vdW-DF3-opt2 run on CaAl2S4 in R-3m, +1.5% shear strain between [1-100] and [0001] (remark: without LO-TO splitting) finished: highest zone-center phonon frequency = 575 cm⁻¹
r2SCAN+rVV10 run on HfCoGe2 in P4/nmm, #129 finished: theoretical band gap = 0.00 eV
N12 run on Li2AlRhO4 in P2/m finished: formation energy = -1.94 eV per atom
GGA-PBEsol run on HfSe in P6_3/mmc, #194 finished: resistivity at 300 K = 24.2 μΩ cm
r2SCAN+rVV10 run on YCo2GeAs in Fmm2, #42 finished: density of states within about 0.4 eV of the Fermi level = 0.495 states/eV per atom, spin polarisation near the Fermi level = -0.10 %, largest spin moment on one atom = 0.861 μB
N12 run on LuAuGe in P6_3mc, #186 finished: density of states within about 0.2 eV of the Fermi level = 0.185 states/eV per atom
GGA-PBEsol run on LiNbO3-type MgSiO3, under an applied pressure of 1.5 GPa finished: volume = 8.4 Å³ per atom [expt.: MgSiO3 (Pbca) at ambient pressure: volume 10.41 Å³/atom (diffraction)]
PBEsol+D3(BJ) run on Al2Ga2TeSSe4 in Pm finished: theoretical band gap = 0.59 eV
optB86b-vdW run on HfGe3O8 in P2/m (remark: doubtful: it includes the strain energy of another functional's geometry) finished: formation energy = -2.29 eV per atom
HSE run on TaNiTi2 in P4/mmm, #123 finished: density of states within about 0.2 eV of the Fermi level = 0.505 states/eV per atom, mean Fermi velocity = 3.433 10⁵ m/s
vdW-DF2 run on BiAsS3 in Pmn2_1, #31 (remark: doubtful: the cell and its end members may not have kept one structure) finished: energy of mixing from As2S3 and Bi2S3 in the Pnma structure = 33.71 meV/atom
TASK run on Ba2PI in R3m, #160 finished: theoretical smallest direct gap = 2.568 eV
rVV10 run on 1T-PdS2 in P-3m1, on the lattice of PdSe2 finished: density of states within about 0.2 eV of the Fermi level = 0.368 states/eV per atom, mean Fermi velocity = 3.242 10⁵ m/s
TASK run on TlInMo2O8 in P-3m1 (remark: doubtful) finished: hole mass (harmonic mean over directions) = 3.006 m_e
r²SCAN run on NbVF6 in I4/mmm, #139, (001) in-plane biaxial strain of +4.5% finished: highest zone-centre vibration of the computed cell = 576.0 cm⁻¹, largest spin moment on one atom = 2.322 μB, energy relative to the unstrained cell = 44.48 meV/atom, mean in-plane stress, positive in tension = 8.479 GPa
r2SCAN+rVV10 run on LaPdMnGe2 in I-4m2, #119, (110) in-plane biaxial strain of +1% finished: net magnetic moment = 0.83 μB per atom